At the DFT-HSE06 level, YPt2Ge2 in P4/nmm, No. 129 shows a calculated bandgap of 0.00 eV. At the DFT-HSE06 level, In4AlP4Sb in Imm2 (+1.5% biaxial strain in the (001) plane) shows a calculated direct band gap of 0.991 eV and a median optical transition energy of 4.527 eV. At the HSE06+D3 level, gamma-gallium selenide (+2.4% uniaxial strain along [1-100], other dimensions held) shows a mean distance to the closest neighbouring atom of 2.458 Å, a minimum first-shell distance around Se of 2.465 Å and a maximum first-shell Se–neighbour separation r_max of 2.482 Å. According to BEEF-vdW, V2Pt3 in Immm, No. 71 (at 6 GPa) has a V/N of 14.4 Å³/atom. At the rVV10 level, C6H7N3OS in P2_1/c, No. 14 (at 3 GPa) shows a V/N of 9.0 Å³/atom. As measured, C6H7N3OS (P21/c) at ambient pressure has a volume of 9.96 Å³/atom (294 K, diffraction). According to TM, Pt4NiGa in Cmmm, No. 65 (spins ferromagnetic) has a N(E) within ~0.4 eV of E_F of 0.717 states/eV per atom, a spin polarization near the Fermi level of -20.29 % and a max. atomic spin moment m_s of 0.719 Bohr magnetons. At the SevenNet-l3i5 (machine-learned potential) level, La6FeCoSn2 in I4mm, No. 107 (remark: doubtful; without LO-TO splitting) shows an ω_max(Γ) of 190 cm^-1. At the rev-vdW-DF2 level, GeSbS in C2/m, No. 12 shows a N(E) within ~0.2 eV of E_F of 0.192 states/eV per atom. According to DFT-PBEsol, InAl2Ga2Sb5 in Cm, No. 8 (Cm order) has a hole effective mass (harmonic mean over directions) of 0.081 mₑ and a total energy with respect to the Imm2-ordered phase of -0.542 meV per atom. According to DFT-HSE06, yttrium scandate in Pnma, No. 62 (+1.5% uniaxial strain along [100], other dimensions held) has a strong-absorption onset (α = 10 μm⁻¹) of 6.576 eV, a reflectivity R(λ = 589 nm) of 11.22 %, a refractive index at 589 nm of 2.007, an absorption index k at 589 nm of 0.000, a refractive index at 193 nm of 2.741 and an absorption index k at 193 nm of 0.053. According to DFT (LDA), NpRu2Ge2 in I4/mmm, No. 139 has a ΔH_f of -0.17 eV/atom. According to DSH, Mg2Cd2S3Se in R3m (on the lattice of Mg2Zn2S3Se) has a calculated bandgap of 3.80 eV. According to MS-B86bl, RbFeF6 in R-3m has a hole effective mass (harmonic mean over directions) of 6.405 mₑ and a max. atomic spin moment m_s of 2.379 Bohr magnetons. At the PET-OMat-S (machine-learned potential) level, potassium manganese chloride in Pm-3m, No. 221 shows a V/N of 25.9 Å³/atom. At the DFT-HSE06 level, gamma-lead tetragermanate shows a compression modulus of 113 GPa. According to PET-OMat-S (machine-learned potential), MgZn5Se2Te4 in P3m1 (remark: without LO-TO splitting) has an ω_max(Γ) of 293 cm^-1. According to DFT-r2SCAN, BaSiBr6 in Fm-3m, No. 225 has a V/N of 43.5 Å³/atom. According to r2SCAN+D3(BJ), C4Cl4S3 in P-1, No. 2 (+1.5% biaxial strain in the (001) plane, other dimensions held) has a calculated bandgap of 2.00 eV. According to DFT-r2SCAN, Tl4Ga4SeSTe6 in Pm, No. 6 has a N(E) within ~0.4 eV of E_F of 0.289 states/eV per atom. According to DFT-r2SCAN, InB4N5 in Imm2, No. 44 has a cell length a of 2.707 Å, a b lattice parameter of 14.04 Å, a unit cell dimension c of 3.875 Å, a theoretical density of 5.141 g/cm3 and a mean distance to the closest neighbouring atom of 1.625 Å. According to PET-OMat-S (machine-learned potential), AgCo8 in I4/mmm, No. 139 has a compression modulus of 163 GPa. According to DFT-r2SCAN, Ti5Ir3 in Im-3m, No. 229 has a ΔH_f of -0.80 eV/atom. According to HSE06+D3(BJ), Ga2In2Se3Te3 in P2/m, No. 10 has a ΔH_f of -0.41 eV/atom. At the SCAN+rVV10 level, Zn3SiS2F6 in P-3m1, No. 164 shows a V/N of 15.4 Å³/atom. At the HSE06@PBE level, Mg2CdZnO4 in Pm, No. 6 (-0.8% uniaxial strain along [100]) shows a calculated bandgap of 2.99 eV. According to HSE12s, a sheet of Ge2SeTe (+3% uniaxial strain along a shortest lattice vector) (remark: doubtful) has an ionization potential (IP) of 4.50 eV. According to GLLB-SC, 4H-SiC in P63mc (+2.4% shear strain between [1-100] and [0001]) (remark: doubtful) has an electron effective mass of 0.36 mₑ. In experiments on unstrained SiC (4H, P63mc), the electron mass is 0.36 m_e (300 K). At the rVV10+SOC level, TiSi2-type titanium digermanide (+1% biaxial strain in the (010) plane) shows a N(E) within ~0.2 eV of E_F of 0.408 states/eV per atom, a strain energy E_s of 3.049 meV per atom and an average in-plane stress (tensile positive) of 2.892 GPa. According to PBEsol+DMFT, Ni3Ge in Fm-3m, No. 225 has a maximum long-time d-shell magnetic moment in the paramagnetic phase of 0.131 Bohr magnetons, a highest instantaneous on-site magnetic moment of the d electrons of 0.996 Bohr magnetons and a quasiparticle mass renormalization of 1.487. At the DFT-r2SCAN level, Tl2LiTiCl6 in P-3m1, No. 164 shows a ΔH_f of -1.69 eV/atom. According to DFT-PBEsol, Rb3ReH6 in Fm-3m, No. 225 has a ΔH_f of -0.05 eV/atom. According to r2SCAN+D3(BJ), GaBr2I in C2/m (on the lattice of ScBr2I) has a hole effective mass (harmonic mean over directions) of 1.119 mₑ, a G_Hill of 7.24 GPa, a modulus of elasticity (Hill average) of 17.69 GPa and a Poisson's ratio (Voigt–Reuss–Hill average) of 0.223.